B2 TiOs in Pm-3m by PET-OMat-S (machine-learned potential) -> bulk modulus K 243 GPa
silver(I) selenide in Cmcm, relaxed from Cmcm by LDA -> bulk modulus K 36 GPa
O8SiSn2Ti in Cmm2 by rigid-ion Morse (force field) -> bulk modulus K 236 GPa
HfTi3Si8 in Amm2 by PET-OMat-S (machine-learned potential) -> bulk modulus K 128 GPa
HfGeN2 in C2/m by PET-MAD-S 1.6 (machine-learned potential) -> bulk modulus K 119 GPa
GeHfO4 in F-43m by PBE+U -> bulk modulus K 94 GPa [lab value: GeHfO4 (I41/a): bulk modulus = 242 GPa (high-pressure angle-dispersive powder X-ray diffraction)]
zincblende gallium(III) nitride by LDA -> bulk modulus K 202 GPa [lab value: GaN (hexagonal, P63mc): bulk modulus = 188 GPa]
indium aluminum oxide InAlO3 in R-3c by PBEsol -> bulk modulus K 197 GPa
aluminum nitride in Fm-3m by PBEsol -> bulk modulus K 262 GPa [lab value: bulk modulus = 221 GPa (rock-salt, high-pressure phase, zero-pressure value, energy-dispersive XRD)]
aluminum indium nitride Al2InN3 in Immm by PBE -> bulk modulus K 210 GPa
HfS7SeSn3 in Pm by SevenNet-0+D3(BJ) (machine-learned potential) -> bulk modulus K 32 GPa
CuOScTe in Pmm2 by PBE -> bulk modulus K 74 GPa
BrClF2Pb2 in P4mm by PBE -> bulk modulus K 33 GPa
GeMg2O6Sn in R3 by SevenNet-l3i5+D3(BJ) (machine-learned potential) -> bulk modulus K 177 GPa
AuAg9In2 intermetallic in Cmmm by PET-MAD-S 1.6 (machine-learned potential) -> bulk modulus K 81 GPa
MgS2SeZn2 in P3m1 by SevenNet-l3i5 (machine-learned potential) -> bulk modulus K 61 GPa
rutile hafnium dioxide by PBEsol -> bulk modulus K 229 GPa [lab value: HfO2 (PbCl2 type, Pnma): bulk modulus = 340 GPa]
B2 CuSc in Pm-3m by PBE -> bulk modulus K 88 GPa
barium strontium cadmium silicide BaSrCd4Si4 in Cm by PET-OMat-S (machine-learned potential) -> bulk modulus K 50 GPa
yttrium ruthenium rhodium silicide YRu2RhSi2 in Cmmm by PET-OMat-S (machine-learned potential) -> bulk modulus K 179 GPa
yttrium silver oxide YAgO2 in P-6m2, initial space group P-6m2 by MACE-MPA-0 (machine-learned potential) -> bulk modulus K 107 GPa
EuNaInHg intermetallic in P4/nmm by PET-OMat-S (machine-learned potential) -> bulk modulus K 25 GPa
CaMg2Bi2 intermetallic in P-3m1 by PET-OMAD-S (machine-learned potential) -> bulk modulus K 35 GPa [lab value: bulk modulus = 37 GPa (synchrotron XRD in a diamond anvil cell)]
InCd3 intermetallic in Pm-3m by PBE -> bulk modulus K 40 GPa
palladium by PBE -> bulk modulus K 170 GPa [lab value: bulk modulus = 182 GPa (293 K)]
magnesia in F-43m, lattice parameters set to ZnO values by PBEsol -> bulk modulus K 126 GPa [lab value: unstrained MgO (phase not stated): bulk modulus = 163.9 GPa (single crystal, 173 K, from single-crystal elastic constants)]
hexagonal tungstic oxide in P6/mmm by LDA -> bulk modulus K 193 GPa [lab value: WO3 (P21/c): bulk modulus = 27 GPa]
AlB2-type TiB2 in P6/mmm by PBEsol -> bulk modulus K 265 GPa [lab value: bulk modulus = 244 GPa]
Al4AsP3 in P-43m by GFN1-xTB (tight binding) -> bulk modulus K 70 GPa
galena (PbS) in Fm-3m by r2SCAN+rVV10 -> bulk modulus K 63 GPa [lab value: bulk modulus = 62.8 GPa (rocksalt (B1))]
indium(III) phosphide in P-6m2 by GFN1-xTB (tight binding) -> bulk modulus K 87 GPa [lab value: InP (F-43m): bulk modulus = 71.1 GPa]
indium gallium aluminum arsenide In2GaAlAs4 in P-42m by PBE -> bulk modulus K 51 GPa